formula  space group  case  functional  remark  result  experimental value
Cd6MgS7  R3m  -  rev-vdW-DF2  -  theoretical E_g^dir 1.038 eV  -
YScAl2N4  C2/m  -1.2% biaxial strain in the (010) plane  MACE-MPA-0+D3(BJ) (machine-learned potential)  -  elastic strain energy 4.418 meV per atom; average of the two in-plane principal stresses (tension taken as positive) -5.761 GPa  -
ScSb  No. 194  at 0.5 GPa  DFT-LDA  -  atomic volume 24 A^3/atom  ScSb (Fm-3m) at ambient pressure: volume = 25.14 Å³/atom (diffraction)
NiAuAg2  R3m  -  EAM (force field)  -  atomic volume 16 A^3/atom  -
V2W  I4/mmm  -  GGA-PBEsol  -  wavenumber of the lowest-lying optical phonon at the Brillouin zone centre (negative if imaginary) 210.5 cm⁻¹; ab-plane electron-phonon resistivity at 300 K 12.06 micro-ohm cm; phonon-induced electrical resistivity in the c direction at 300 K 15.72 micro-ohm cm; e-ph coupling constant 0.739; electron MFP at 300 K 4.407 nm  -
CaAu4P2  No. 166  -  r2SCAN+SOC  -  ΔH_f -0.3 eV atom⁻¹  -
Li3InAl2Te6  No. 82  -  PET-MAD-S 1.6 (machine-learned potential)  -  atomic volume 31 A^3/atom  -
Al2S2Se  No. 9  -  PET-OMat-S (machine-learned potential)  without LO-TO splitting  ω_max(Γ) 488 cm⁻¹  -